Simulation summary

cesium thallium nickel fluoride (Cs$_2$TlNiF$_6$) (Fm$\bar{3}$m) (external pressure of 15 GPa) was studied in RPBE, where its cell volume per atom equals 15.7 Å³ per atom. Within PET-OMAD-S (machine-learned potential), PbZn2 (P63/mmc) is found to have a cell volume per atom of 19.6 Å³ per atom. Within LAK, Ga$_2$In$_2$SeTe$_3$ (Fmm2) is found to have a cell volume per atom of 33.2 Å³ per atom. Within GGA-PBEsol, Ca6PAs3 (R-3m) is found to have a cell volume per atom of 30.9 Å³ per atom. Within GGA-PBE, In$_2$SnS$_2$Te$_2$ (I$\bar{4}$m2) is found to have a cell volume per atom of 28.1 Å³ per atom. Within GGA-PBE, manganese mercury telluride (Mn$_2$HgTe$_3$) (I$\bar{4}$m2) (AFM, alternating (100) planes) is found to have a cell volume per atom of 33.5 Å³ per atom. Within PET-OMAD-S (machine-learned potential), lithium niobium sulfide (LiNbS$_3$) (R3c) (under biaxial strain of +1% in the (0001) plane) is found to have a cell volume per atom of 19.0 Å³ per atom. In the lab, HfN (Fm-3m) shows a volume of 11.53 Å³/atom (diffraction). hafnium nitride (HfN) (P6$_3$/mmc) (NiAs-type before relaxation) was studied in GGA-PBE, where its cell volume per atom equals 12.2 Å³ per atom. Within GGA-PBEsol, Fe2Co3Ni3 (P-4m2) is found to have a cell volume per atom of 10.7 Å³ per atom. Within PBE+D3, Hg$_3$S$_2$Te (C2) (under biaxial strain of +3.6% in the (100) plane) is found to have a cell volume per atom of 27.9 Å³ per atom. Within PBEsol+D3, cubic gallium antimonide is found to have a cell volume per atom of 28.1 Å³ per atom. As measured, InNbO4 (P2/c) at ambient pressure has a volume of 11.96 Å³/atom (diffraction). indium niobate (InNbO$_4$) (P$\bar{4}$m2) (external pressure of 2 GPa) was studied in GGA-PBEsol, where its cell volume per atom equals 11.0 Å³ per atom. Measurements on SiC (P63mc) find a volume of 10.36 Å³/atom (6-layer polytype, diffraction). 6H-silicon carbide (P63mc starting geometry) was studied in non-SCC DFTB (tight binding), where its cell volume per atom equals 10.5 Å³ per atom. zirconium titanium nitride (ZrTiN$_2$) (P$\bar{6}$m2) was studied in PET-MAD-S 1.6 (machine-learned potential), where its cell volume per atom equals 10.8 Å³ per atom. Within GGA-PBEsol, In2Al2As3P (Pm) is found to have a cell volume per atom of 24.6 Å³ per atom. the Pd-Ni-Sn compound PdNiSn$_8$ (C222) was studied in GGA-PBEsol, where its cell volume per atom equals 22.9 Å³ per atom. Cu$_2$Rb$_2$Cl$_3$Br$_3$ (Cm) was studied in GGA-PBEsol, where its cell volume per atom equals 25.7 Å³ per atom. AlScGaInO$_6$ (Cm) was studied in GGA-PBEsol, where its cell volume per atom equals 11.8 Å³ per atom. ScP$_2$S$_4$I (P4/mmm) (external pressure of 1.5 GPa) was studied in PET-MAD-S 1.6 (machine-learned potential), where its cell volume per atom equals 24.0 Å³ per atom. Experiment gives WO3 (P21/c) a volume of 13.24 Å³/atom (diffraction). Within GGA-PBE, tungsten trioxide (WO$_3$) (P$\bar{4}$2$_1$m) is found to have a cell volume per atom of 14.3 Å³ per atom. Within PET-MAD-S 1.6 (machine-learned potential), AlInAsSb (Pmm2) (under biaxial strain of -0.5% in the (001) plane) is found to have a cell volume per atom of 28.6 Å³ per atom. In experiments on NiAl (Pm-3m), the volume is 11.96 Å³/atom (diffraction). Within GGA-PBE, B2 nickel monoaluminide is found to have a cell volume per atom of 12.1 Å³ per atom. zinc cadmium telluride (ZnCdTe$_2$) (P3m1) was studied in PET-OMat-S (machine-learned potential), where its cell volume per atom equals 32.9 Å³ per atom. Within PET-OMat-S (machine-learned potential), ScNiZn (Cmcm) is found to have a cell volume per atom of 15.6 Å³ per atom. rubidium nickel telluride (Rb$_2$NiTe$_2$) (Immm) was studied in MACE-MPA-0 (machine-learned potential), where its cell volume per atom equals 34.9 Å³ per atom. TiMg$_2$GeO$_6$ (R3) (under biaxial strain of +3.6% in the (0001) plane) was studied in rigid-ion Morse (force field), where its cell volume per atom equals 10.8 Å³ per atom. In the lab, unstrained CuF2 (P21/c) shows a volume of 11.45 Å³/atom (diffraction). copper(II) fluoride (CuF$_2$) (Pbca) (-1% uniaxial strain parallel to [100]) was studied in rVV10, where its cell volume per atom equals 11.4 Å³ per atom. Within MACE-MPA-0+D3(BJ) (machine-learned potential), HfSSe (P63mc) is found to have a cell volume per atom of 22.6 Å³ per atom. Within GGA-PBE, TaWN2 (P3m1) (+1.6% biaxial strain in the (0001) plane) is found to have a cell volume per atom of 12.8 Å³ per atom. PbGeSSe (Pmc21) (-1% biaxial strain in the (010) plane) was studied in LAK (remark: doubtful: it relaxed to a cell whose proportions differ from the given one's by over 8%), where its cell volume per atom equals 27.5 Å³ per atom. the Ti-Mo-Ni compound Ti$_2$Mo$_3$Ni (Cm) (external pressure of 6 GPa) was studied in GGA-PBE, where its cell volume per atom equals 14.8 Å³ per atom. Within PBE+U, Li3Gd2Os (P63/mmc) is found to have a cell volume per atom of 19.9 Å³ per atom.